- WMoS3Se [P3m1]: PBE+D3(BJ) calculated energy band gap 0.76 eV
- PbSSe2Sn2 [P3m1]: r2SCAN+rVV10 volume per atom 26.6 A^3/atom
- Pt2Se3Te [P-3m1]: r2SCAN+D3(BJ) formation enthalpy -0.42 eV/atom
- PtW [P4/mmm], uniaxially strained by -1.5% along [110]: EAM (force field) frequency of the lowest Γ-point optical mode (negative values denote imaginary frequencies) 74.95 1/cm
- Ge3O8Si [C2]: HSE06@PBE calculated smallest valence-to-conduction band gap at the same k-point 5.766 eV
- orthorhombic perovskite BaO3Ti, (100)-plane biaxial strain: +2%: DFT (PBEsol) cell parameter a 3.909 Å, cell length b 5.798 Å, c 5.821 Å, mass per unit volume 5.871 g/cc, mean nearest-neighbor separation 2.056 Å, shortest O nearest-neighbour distance 1.848 Å [experiment: BaO3Ti (Amm2): a = 3.99, b = 5.669, c = 5.682 Å (diffraction, on the paper's own axes); unstrained BaO3Ti (P4mm): density = 6.02 g/cm³ (300 K)]
- Pb2Ru2O5 [P4/mmm]: MACE-MPA-0 (machine-learned potential) formation enthalpy -0.91 eV/atom
- YTaO4 [P-4m2]: DFT (LDA) volume per atom 11.0 A^3/atom [experiment: YTaO4 (P2/c): volume = 12.22 Å³/atom (diffraction)]
- CdS2Se2Zn3 [P3m1]: DFT (r2SCAN) volume per atom 22.5 A^3/atom
- MnO2Zn [P3m1], NM calculation: DFT (r2SCAN) average DOS within approximately ±0.4 eV of the Fermi level 0.635 states/eV per atom
- Ga3InP2Sb2 [Pm]: DFT (PBE) formation enthalpy -0.16 eV/atom
- C4Ge2Si5Zr [R3]: DFT (LDA) volume per atom 13.5 A^3/atom